r²SCAN run on AgO8TmW2 in P2/c, No. 13, (100) slab (remark: 4f levels left out) finished: semilocal ionisation energy = 5.79 eV, semilocal electron affinity = 3.53 eV
r²SCAN+D3 run on zinc-blende GaP in F-43m, (110) surface finished: semilocal ionisation energy = 5.50 eV, semilocal electron affinity = 3.68 eV [experiment: ionisation energy 5.98 eV (single crystal, (110) face, 1x1 surface), electron affinity 3.74 eV ((110) face, photoemission ionisation energy less the band gap)]
r²SCAN run on Hf3O8Sn in P2, No. 3, (100) slab finished: semilocal ionisation energy = 8.17 eV, semilocal electron affinity = 3.76 eV
r²SCAN+rVV10 run on Bi2O6S in C2/c, No. 15, (110) slab, atoms: as cut finished: semilocal ionisation energy = 5.17 eV, semilocal electron affinity = 1.86 eV